## ordered Ta₀.₅Nb₀.₅Se₄ [P422]
LDA results
remark: doubtful: it includes the strain energy of another functional's geometry
E_f: -0.54 eV atom⁻¹

## Ga3AlP4 [Amm2]
PET-OMAD-S (machine-learned potential) results
E_f: -0.44 eV atom⁻¹

## ZnCu [R3̄m]
rev-vdW-DF2 results
remark: doubtful: it includes the strain energy of another functional's geometry
E_f: -0.05 eV atom⁻¹
experiment: ZnCu (Pm-3m): formation enthalpy -23 kJ/mol

## MoSSe [Cm]
PBE+D3(BJ) results
E_f: -0.85 eV atom⁻¹

## V2Sn2S6TeSe [P3m1]
rVV10 results
E_f: -0.57 eV atom⁻¹

## NbTaSe₃ [P2₁/m]
RPBE results
remark: doubtful: it includes the strain energy of another functional's geometry
E_f: -0.71 eV atom⁻¹

## diaspore-type HGaO₂
GGA-PBEsol results
E_f: -1.69 eV atom⁻¹
experiment: formation enthalpy -705.1 kJ/mol, or -1.827 eV/atom (powder, from solubility measurements and heat-capacity entropy)

## SnCdO₂ [Cm]
LDA results
remark: doubtful: it includes the strain energy of another functional's geometry
E_f: -1.42 eV atom⁻¹

## ordered Sn₀.₁Ge₀.₁Si₀.₈C [P1]
GGA-PBE results
E_f: -0.07 eV atom⁻¹

## ordered Mg₀.₂Cd₀.₄Zn₀.₄Te [Imm2]
GGA-PBEsol results
E_f: -0.45 eV atom⁻¹

## In₂Cu₃Ag₃ [Pmm2]
GGA-PBEsol results
E_f: 0.17 eV atom⁻¹

## β-tantalum heminitride
GGA-PBEsol results
E_f: -1.07 eV atom⁻¹
experiment: formation enthalpy -270.7 kJ/mol, or -0.9352 eV/atom (298.15 K, combustion bomb calorimetry)

## GaS (gallium monosulfide) [R3̄m]
PBE+D3(BJ) results
E_f: -0.73 eV atom⁻¹
experiment: GaS (P63/mmc): formation enthalpy -194.1 kJ/mol (298 K)

## Sn₂PbAu₂Mg [R3m]
r²SCAN results
remark: doubtful: it includes the strain energy of another functional's geometry
E_f: -0.25 eV atom⁻¹

## Bi₄HfSrSb₂ [P4̄m2]
PET-OMat-S (machine-learned potential) results
E_f: -0.15 eV atom⁻¹

## Al4As3P [P-43m]
AM05 results
remark: doubtful: it includes the strain energy of another functional's geometry
E_f: -0.45 eV atom⁻¹